DFT results

revPBE predicts that neutral interstitial oxygen in boron subarsenide (B6As) (56-atom host supercell) has a calculated largest eigenvalue gap in the neighborhood of the Fermi level of 2.467 eV and a calculated highest occupied to lowest unoccupied eigenvalue gap of 2.467 eV. When undoped B6As (R-3m) is measured, the band gap is 3.47 eV.
PBEsol gives a neutral gallium vacancy defect (site 1 of 2) in InGa2Al3N6 (P3m1) (36-atom host supercell) (remark: doubtful: the moment doesn't fit the electron count, so bands are partly filled on this k-mesh) a calculated largest eigenvalue gap in the neighborhood of the Fermi level of 0.457 eV and a calculated highest occupied to lowest unoccupied eigenvalue gap of 0.000 eV.
r2SCAN gives titanium dioxide (TiO2) (P6222) a calculated largest eigenvalue gap in the neighborhood of the Fermi level of 3.900 eV and a calculated highest occupied to lowest unoccupied eigenvalue gap of 3.900 eV. Experimentally, TiO2 (phase not stated) has a band gap of 3.2 eV (pure).
PBE predicts that Cu substituting for Zn (site 2 of 3) in BeZn3O4 (Cm) (16.7% Cu) has a calculated largest eigenvalue gap in the neighborhood of the Fermi level of 0.641 eV and a calculated highest occupied to lowest unoccupied eigenvalue gap of 0.000 eV.
HSE06 gives GeSiO4 (P21/c) a calculated largest eigenvalue gap in the neighborhood of the Fermi level of 4.628 eV and a calculated highest occupied to lowest unoccupied eigenvalue gap of 4.628 eV.
PBE+D3 gives substitutional lead on the indium site (site 2 of 2) in In2GaAlO6 (R3) (1/8 substitution) a calculated largest eigenvalue gap in the neighborhood of the Fermi level of 1.045 eV and a calculated highest occupied to lowest unoccupied eigenvalue gap of 0.000 eV.
HSE06@PBE gives Y2CdSe4 (I41/amd) a calculated largest eigenvalue gap in the neighborhood of the Fermi level of 1.480 eV and a calculated highest occupied to lowest unoccupied eigenvalue gap of 1.480 eV.
PBE0@PBE predicts that GeSi3O8 (Cmmm) has a calculated largest eigenvalue gap in the neighborhood of the Fermi level of 6.839 eV and a calculated highest occupied to lowest unoccupied eigenvalue gap of 6.839 eV.
PBE predicts that a neutral O vacancy (next to 2 Zr) in HfZrO4 (P-4m2) (24-atom cell) has a calculated largest eigenvalue gap in the neighborhood of the Fermi level of 2.739 eV and a calculated highest occupied to lowest unoccupied eigenvalue gap of 1.126 eV.
HSE03 gives a neutral selenium-on-sulfur antisite defect in Cd2SSe (Pmn21) (32-atom host supercell) a calculated largest eigenvalue gap in the neighborhood of the Fermi level of 1.732 eV and a calculated highest occupied to lowest unoccupied eigenvalue gap of 1.732 eV.
r2SCAN predicts that a neutral S vacancy (next to 3 W) in a sheet of W2MoS6 (27-atom cell) has a calculated largest eigenvalue gap in the neighborhood of the Fermi level of 1.289 eV and a calculated highest occupied to lowest unoccupied eigenvalue gap of 1.289 eV.
PBE predicts that a neutral tungsten-on-molybdenum antisite defect (site 2 of 2) in WMo3Te8 (P-6m2) (36-atom host supercell) has a calculated largest eigenvalue gap in the neighborhood of the Fermi level of 0.862 eV and a calculated highest occupied to lowest unoccupied eigenvalue gap of 0.862 eV.
PBEsol gives substitutional iodine on the selenium site in Mg2SSe (P-4m2) (1/8 substitution) a calculated largest eigenvalue gap in the neighborhood of the Fermi level of 2.449 eV and a calculated highest occupied to lowest unoccupied eigenvalue gap of 0.000 eV.
HSE06 gives Ba substituting for K in K2MnS2 (Ibam) (25% Ba) a calculated largest eigenvalue gap in the neighborhood of the Fermi level of 1.700 eV, a calculated highest occupied to lowest unoccupied eigenvalue gap of 0.764 eV, a cell spin magnetic moment of 9 μB and a maximum atom-resolved spin moment of 4.059 μB.
PBEsol gives a neutral Na-on-Mg antisite in KNaMg2As2 (P4mm) (24-atom cell) a calculated largest eigenvalue gap in the neighborhood of the Fermi level of 0.907 eV and a calculated highest occupied to lowest unoccupied eigenvalue gap of 0.000 eV.
HSE03 gives a neutral thallium-on-arsenic antisite defect in Tl3AsSe2S (Cm) (28-atom host supercell) a calculated largest eigenvalue gap in the neighborhood of the Fermi level of 0.872 eV and a calculated highest occupied to lowest unoccupied eigenvalue gap of 0.872 eV.
r2SCAN gives a neutral tellurium-on-antimony antisite defect (next to 6 Se) in a sheet of Sb3GaSe4Te2 (20-atom host supercell) a calculated largest eigenvalue gap in the neighborhood of the Fermi level of 0.301 eV and a calculated highest occupied to lowest unoccupied eigenvalue gap of 0.000 eV.
PBEsol gives a neutral Cd vacancy (next to 1 S and 3 Se) in Cd2Zn2S3Se (P3m1) (32-atom cell) a calculated largest eigenvalue gap in the neighborhood of the Fermi level of 1.062 eV and a calculated highest occupied to lowest unoccupied eigenvalue gap of 0.000 eV.
PBEsol predicts that CdZn5Se5Te (Cm) has a calculated largest eigenvalue gap in the neighborhood of the Fermi level of 0.853 eV and a calculated highest occupied to lowest unoccupied eigenvalue gap of 0.853 eV.
LDA (VWN) predicts that Ge substituting for Al (site 2 of 3) in Al2O3 (R-3) (25% Ge) has a calculated largest eigenvalue gap in the neighborhood of the Fermi level of 3.254 eV and a calculated highest occupied to lowest unoccupied eigenvalue gap of 0.000 eV. In experiments on undoped Al2O3 (phase not stated), the band gap is 8.7 eV.
LDA gives a neutral gallium vacancy defect (site 2 of 3) in GaAlN2 (Cm) (36-atom host supercell) a calculated largest eigenvalue gap in the neighborhood of the Fermi level of 2.353 eV and a calculated highest occupied to lowest unoccupied eigenvalue gap of 0.144 eV.
rev-vdW-DF2 gives a neutral tungsten-on-tellurium antisite defect (site 2 of 4) in WMoTe4 (P-3m1) (36-atom host supercell) a calculated largest eigenvalue gap in the neighborhood of the Fermi level of 0.224 eV and a calculated highest occupied to lowest unoccupied eigenvalue gap of 0.000 eV.
HSE06 predicts that WMo3S6Se2 (Pmm2) has a calculated largest eigenvalue gap in the neighborhood of the Fermi level of 1.432 eV and a calculated highest occupied to lowest unoccupied eigenvalue gap of 1.432 eV.
mBJ gives PbSnSTe (R3m) a calculated largest eigenvalue gap in the neighborhood of the Fermi level of 0.548 eV and a calculated highest occupied to lowest unoccupied eigenvalue gap of 0.548 eV.
HSE06 gives substitutional chlorine on the iodine site in a sheet of magnesium iodide (MgI2) (1/24 substitution) a calculated largest eigenvalue gap in the neighborhood of the Fermi level of 4.601 eV and a calculated highest occupied to lowest unoccupied eigenvalue gap of 4.601 eV.
PBE+D3(BJ) gives a neutral aluminum vacancy defect in aluminum nitride (AlN) (R-3m) (32-atom simulation cell, +0.8% equibiaxial strain parallel to (111)) (remark: doubtful: the moment doesn't fit the electron count, so bands are partly filled on this k-mesh) a calculated largest eigenvalue gap in the neighborhood of the Fermi level of 4.313 eV and a calculated highest occupied to lowest unoccupied eigenvalue gap of 0.000 eV. Measurements on undoped AlN (wurtzite, P63mc) find a band gap of 6.2 eV (298 K).
PBEsol predicts that SnSSe (I41md) has a calculated largest eigenvalue gap in the neighborhood of the Fermi level of 0.507 eV and a calculated highest occupied to lowest unoccupied eigenvalue gap of 0.507 eV. Experiment gives SnSSe (alloy, P-3m1) a band gap of 1.59 eV (nanostructure, diffuse reflectance).
HSE06@PBE predicts that a neutral sulfur vacancy defect (next to 3 Al and 1 Ga) in GaAlS3 (C2/m) (30-atom host supercell) has a calculated largest eigenvalue gap in the neighborhood of the Fermi level of 2.050 eV and a calculated highest occupied to lowest unoccupied eigenvalue gap of 2.050 eV.
LAK gives neutral interstitial hydrogen in GeSi2N4 (P21/m) (28-atom host supercell) a calculated largest eigenvalue gap in the neighborhood of the Fermi level of 2.131 eV and a calculated highest occupied to lowest unoccupied eigenvalue gap of 0.583 eV.
HSE06@PBE predicts that substitutional fluorine on the oxygen site (site 5 of 5) in Al2GeSiO7 (Cm) (7.14% F-doped) has a calculated largest eigenvalue gap in the neighborhood of the Fermi level of 2.514 eV, a calculated highest occupied to lowest unoccupied eigenvalue gap of 1.392 eV and a cell spin magnetic moment of 1 μB.
r2SCAN+rVV10 predicts that a neutral oxygen vacancy defect (site 1 of 4) in SrPbTi2O6 (Pmm2) (40-atom host supercell) has a calculated largest eigenvalue gap in the neighborhood of the Fermi level of 2.721 eV and a calculated highest occupied to lowest unoccupied eigenvalue gap of 0.000 eV. Experimentally, Pb0.5Sr0.5TiO3 (alloy) has an optical gap of 3.55 eV (film).
r2SCAN gives a neutral indium-on-antimony antisite defect (site 3 of 4) in Al2InGa3Sb6 (Cm) (36-atom host supercell) a calculated largest eigenvalue gap in the neighborhood of the Fermi level of 0.275 eV and a calculated highest occupied to lowest unoccupied eigenvalue gap of 0.000 eV.